Calculated properties

face-centered cubic cobalt was studied in DFT-PBE, where its elastic modulus C12 equals 174.8 GPa, its elastic modulus C44 equals 146.1 GPa, its maximum local spin moment equals 1.643 μB, its Poisson's ratio (Voigt–Reuss–Hill average) equals 0.295, its polycrystalline longitudinal sound velocity equals 6.227 km/s and its vt (polycrystal) equals 3.356 km/s. In the lab, it shows a C12 of 160 GPa (298 K), a C44 of 92 GPa (298 K) and a Poisson's ratio of 0.337 (β (fcc), 298 K). In the lab, Co (P63/mmc) shows a longitudinal speed of sound of 5.732 km/s and a transverse speed of sound of 3000 m/s. In the lab, Co (cubic close-packed (fcc), nanocrystalline, Fm-3m) shows an ordered moment of 1.8 μB (film, 21.6 nm, for Co, 300 K, SQUID magnetometry). Within DFT-r2SCAN, nickel is found to have an elastic modulus C12 of 173.4 GPa, an elastic modulus C44 of 143.3 GPa, a maximum local spin moment of 0.742 μB, a Poisson's ratio (Voigt–Reuss–Hill average) of 0.291, a polycrystalline longitudinal sound velocity of 6.232 km/s and a vt (polycrystal) of 3.382 km/s. Measurements on it find a C12 of 153 GPa (fcc, 300 K), a C44 of 124.2 GPa (single crystal, 300 K), an ordered moment of 0.62 μB (for Ni, neutron scattering), a Poisson's ratio of 0.31 (fcc), a longitudinal speed of sound of 5608 m/s (293 K, unmagnetised, soft) and a transverse speed of sound of 3000 m/s, or 3 km/s (298 K).